| Crystal | Symmetry | Case | Functional | Result | expt. |
|---|---|---|---|---|---|
| ordered Hg$_{0.2}$Zn$_{0.4}$Cd$_{0.4}$S$_{0.2}$Te$_{0.8}$ | P1 | - | r2SCAN | lattice parameter a 7.621 Å; cell length b 7.663 Å; cell length c 11.65 Å; volumetric mass density 6.014 g/cm^3; mean nearest-neighbour distance 2.584 Å | - |
| Zr2TiSe3Te3 | P3m1 | at 3 GPa | r2SCAN+D3(BJ) | lattice parameter a 3.740 Å; cell length c 18.51 Å; volumetric mass density 6.294 g/cm^3; mean nearest-neighbour distance 2.714 Å; shortest Zr–neighbor distance in the first coordination shell 2.651 Å; maximum first-shell bond length around zirconium 2.871 Å | - |
| Zr$_{2}$RuGe$_{2}$ | P4/mbm | -0.5% uniaxial strain along [110] | r2SCAN | lattice parameter a 6.460 Å; cell length c 4.176 Å; volumetric mass density 8.170 g/cm^3; mean nearest-neighbour distance 2.586 Å; shortest Zr–neighbor distance in the first coordination shell 2.709 Å; maximum first-shell bond length around zirconium 3.384 Å | - |
| Sn$_{13}$C | I$\bar{4}$m2 | at 4 GPa | r2SCAN | lattice parameter a 4.382 Å; cell length c 43.71 Å; volumetric mass density 6.155 g/cm^3; mean nearest-neighbour distance 2.667 Å; shortest Sn–neighbor distance in the first coordination shell 2.389 Å; maximum first-shell bond length around tin 2.764 Å | - |
| NbSn$_{3}$S$_{5}$Se$_{3}$ | Cm | - | r2SCAN | lattice parameter a 12.91 Å; cell length b 7.592 Å; cell length c 7.395 Å; volumetric mass density 4.726 g/cm^3; mean nearest-neighbour distance 2.548 Å; angle between the a and c axes of the conventional cell 124.9 degrees | - |
| AuCN | P6mm | - | HSE06+D3 | lattice parameter a 3.553 Å; cell length c 5.070 Å; volumetric mass density 6.681 g/cm^3; mean nearest-neighbour distance 1.414 Å | a = 3.4, c = 5.09 Å (hexagonal), density 7.2 g/cm³ (hexagonal, 298 K) |
| SnCl$_{3}$Br | Pmn2$_{1}$ | - | r2SCAN+D3(BJ) | lattice parameter a 7.738 Å; cell length b 6.685 Å; cell length c 6.296 Å; volumetric mass density 3.110 g/cm^3; mean nearest-neighbour distance 2.328 Å | - |
| C$_{26}$H$_{18}$N$_{4}$Ni | Cmc2$_{1}$ | - | r2SCAN+rVV10 | lattice parameter a 20.27 Å; cell length b 12.77 Å; volumetric mass density 1.670 g/cm^3; mean nearest-neighbour distance 1.171 Å; shortest N–neighbor distance in the first coordination shell 1.323 Å; maximum first-shell bond length around nitrogen 1.399 Å | a = 20.428, b = 12.905, c = 6.973 Å (150 K, diffraction, on the paper's own axes) |
| Zr$_{4}$Pt$_{7}$Ge$_{6}$ | Im$\bar{3}$m | at 10 GPa | r2SCAN | lattice parameter a 8.180 Å; volumetric mass density 13.15 g/cm^3; mean nearest-neighbour distance 2.631 Å; shortest Zr–neighbor distance in the first coordination shell 2.892 Å; maximum first-shell bond length around zirconium 2.934 Å; relative volume change -4.850 % | - |
| AmOI | - | sheet | PBEsol | lattice parameter a 3.955 Å; mean nearest-neighbour distance 2.648 Å; vertical distance between the top and bottom atoms 6.034 Å | - |
| C$_{6}$N$_{4}$ | P2$_{1}$/c | at 2 GPa | HSE06+D3 | lattice parameter a 6.678 Å; cell length b 5.861 Å; cell length c 9.220 Å; volumetric mass density 1.551 g/cm^3; mean nearest-neighbour distance 1.192 Å; shortest N–neighbor distance in the first coordination shell 1.151 Å | C6N4 (P21/c): b = 6.21 Å (295 K, X-ray diffraction, on the paper's own axes) |
| CuCdGe2As4 | I-4 | -2.4% biaxial strain in the (001) plane | r2SCAN | lattice parameter a 5.625 Å; cell length c 11.54 Å; volumetric mass density 5.650 g/cm^3; mean nearest-neighbour distance 2.404 Å; shortest Ge–neighbor distance in the first coordination shell 2.442 Å; maximum first-shell bond length around germanium 2.454 Å | - |